Task: estimate the r2SCAN result for hexagonal MoTaSrBaO6 (space group P6_3/mmc).
Answer: volume 13.6 Å³ per atom

Task: estimate the r2SCAN result for cubic MnAs3 (space group Im-3).
Answer: volume 20.7 Å³ per atom

Q: What does r2SCAN give for trigonal AlCo2Si2 (space group P-3m1)?
A: The volume is 12.0 Å³ per atom.

Task: estimate the vdW-DF3-opt2 result for demicheleite-(I) (BiSI) (space group Pnma).
Answer: volume 30.4 Å³ per atom
In experiments on it, the volume is 29.62 Å³/atom (diffraction).